DFT results

Crystal, Space group, Theory, Mean atomic volume [Å³/atom], expt.
CrF3, R-3c, HSE06 hybrid DFT, 12.5, -
Pd2AgGa, P4/mmm, r2SCAN meta-GGA, 15.2, -
potassium bifluoride, Fmm2, r2SCAN meta-GGA, 13.5, KHF2 (I4/mcm): volume = 13.68 Å³/atom (diffraction)
La2TiN3H, Immm, r2SCAN meta-GGA, 13.7, -
Fe4HgBi12, Im-3, GGA-PBE, 26.9, -
NiZrI6, R3, r2SCAN+rVV10, 36.0, -
BaAl2Se4, Cccm, HSEsol, 28.1, -
AgSrI, Pnma, r2SCAN meta-GGA, 33.0, -
Cs2PbHgF6, R-3, r2SCAN+rVV10, 20.4, -
La4O4Se3, Amm2, r2SCANh, 21.1, "volume = 21.02 Å³/atom (298 K, diffraction)"
Cs2Ag2ZrS4, C222, HSEsol, 28.4, -
Li3GaP2, P-4m2, r2SCAN+rVV10, 15.9, -
Sc3SnC, Pm-3m, r2SCAN meta-GGA, 18.5, -
AlZr3S6, P321, r2SCAN+rVV10, 20.9, -
YAgCd2Te4, P3m1, r2SCAN+rVV10, 33.0, -
USeS, Pnma, GGA-PBE, 21.6, -
Ti2Mn2BeZn, C2/m, r2SCAN meta-GGA, 14.1, -
V3B2S2, P-3m1, GGA-PBE, 10.8, -
NaTbO2, I4_1/amd, HSE06 hybrid DFT, 13.8, -
La3AcN2Te3, Cm, r2SCANh, 29.9, -
LiMnFeO3, Cc, r2SCAN+U, 11.8, -
MgBe2H6, I-42d, r2SCAN meta-GGA, 10.3, -
Ba3Au, R-3c, r2SCAN meta-GGA, 53.9, -
SrAuGa2Si, I4mm, r2SCAN meta-GGA, 20.5, -